First-principles data

Crystal & Symmetry & System & expt. & Theory & Remark & Bulk modulus [GPa] \\
\hline
InBiTeSe & R3m & 1/1 superlattice & - & DFT (PBEsol) & - & 40 \\
SrLu2H8 & P4/mmm & - & - & PET-OMAD-S (machine-learned potential) & - & 46 \\
BaPt2CuAgAu & Cccm & 1 + 1 superlattice & - & PET-OMAD-S (machine-learned potential) & - & 106 \\
α-tungsten & - & - & bulk modulus = 323 GPa (298 K) & hybrid DFT (HSE06) & - & 332 \\
PtAuAg$_2$ & R-3m & 1/1 superlattice & - & MACE-MPA-0 (machine-learned potential) & - & 131 \\
Zr₆PbCd & No. 123 & 1/1 superlattice & - & PET-MAD-S 1.6 (machine-learned potential) & - & 86 \\
ZnHg$_2$TeSe$_2$ & Cmc2$_1$ & - & - & MACE-MPA-0 (machine-learned potential) & - & 42 \\
hexagonal hafnium diboride & - & - & bulk modulus = 282 GPa (powder, radial X-ray diffraction under pressure) & DFT (r2SCAN) & - & 257 \\
NbWIr$_6$ & P-3m1 & 2/2 superlattice & - & MACE-MPA-0 (machine-learned potential) & - & 390 \\
Mn$_2$Cu$_5$Ni$_5$ & Pmm2 & 1/1 superlattice & - & MACE-MPA-0 (machine-learned potential) & not the ground state & 142 \\
zinc cyanamide & R-3m & - & - & DFT (PBEsol) & - & 124 \\
rock-salt lead(II) sulfide & - & - & bulk modulus = 52.9 GPa & optB86b-vdW & - & 60 \\
Ag2SiSTe2 & Cmc21 & - & - & PET-OMat-S (machine-learned potential) & - & 40 \\
CdHgTe2 & P3m1 & 2 + 2 superlattice & - & PET-OMat-S+D3(BJ) (machine-learned potential) & - & 41 \\
AgAu & Pmma & 1/1 superlattice & - & SevenNet-l3i5 (machine-learned potential) & - & 112 \\
cubic gallium(III) nitride & - & - & GaN (P63mc): bulk modulus = 200 GPa (recommended rounded value) & DFT (LDA) & - & 199 \\
LaCoGa$_2$Bi & P4/mmm & - & - & hybrid DFT (HSE06) & - & 73 \\
MgYCuAsP & P3m1 & 1/1 superlattice & - & DFT (PBEsol) & - & 85 \\
YRhIn$_2$ & Cmcm & - & - & PET-OMat-S (machine-learned potential) & - & 87 \\
BaSrPb$_2$Br$_2$ & R3m & 1/1 superlattice & - & SevenNet-l3i5 (machine-learned potential) & - & 24 \\
Ti$_3$V$_3$MoFe & R3 & 1/1 superlattice & - & MACE-MPA-0 (machine-learned potential) & - & 116 \\
ordered Ta$_{0.5}$Nb$_{0.5}$S$_2$ & P-3m1 & 2/2 superlattice & - & rVV10 & - & 53 \\
InBiTe$_2$ & R-3m & - & - & DFT (PBEsol) & - & 38 \\
ordered Nb$_3$Te$_{0.5}$S$_{0.5}$ & P-3 & 3/3 superlattice & - & PET-OMAD-S (machine-learned potential) & - & 167 \\